First-principles data

LDA run on rhombohedral MgCdZn₃S₅ in R3m, no. 160 finished: volume = 20.5 Å³ per atom
HSE06 run on rhombohedral Cr₃N₂ in R3̄m, no. 166 finished: volume = 8.5 Å³ per atom
LDA run on tetragonal Sc₂InN₃ in I4/mmm, no. 139, (001)-plane biaxial strain: +2.25% finished: volume = 11.7 Å³ per atom
vdW-DF3-opt1 run on cubic ReSSe in F4̄3m, no. 216 finished: volume = 18.7 Å³ per atom
PET-MAD-S 1.6+D3(BJ) (machine-learned potential) run on tetragonal PbTiO3 in P4mm, +2% biaxial strain in the (110) plane (remark: doubtful: it relaxed to a cell whose proportions differ from the given one's by over 8%) finished: volume = 13.0 Å³ per atom; vs experiment: unstrained PbTiO3 (P4mm): volume 12.66 Å³/atom (90 K, diffraction)
MS-PBEl run on cubic ZrFeRhGa in F4̄3m, no. 216 finished: volume = 14.6 Å³ per atom
PET-OMat-S+D3(BJ) (machine-learned potential) run on orthorhombic CdZn₃Te₄ in Pmm2, no. 25 finished: volume = 29.7 Å³ per atom
LDA run on tetragonal HfTiN₂S in I4mm, no. 107, (001)-plane biaxial strain: +0.5% finished: volume = 17.7 Å³ per atom
PET-OMat-S (machine-learned potential) run on tetragonal TaHfWMo in P4mm, no. 99 finished: volume = 17.7 Å³ per atom
LDA run on trigonal TaMoInC in P3̄m1, no. 164 finished: volume = 14.6 Å³ per atom
PET-OMat-S (machine-learned potential) run on tetragonal ZrRu₄Zn₂Ge in P4/mmm, no. 123 finished: volume = 14.7 Å³ per atom
r2SCAN run on Al4P2AsSb in Amm2, -1.5% biaxial strain in the (001) plane finished: volume = 22.8 Å³ per atom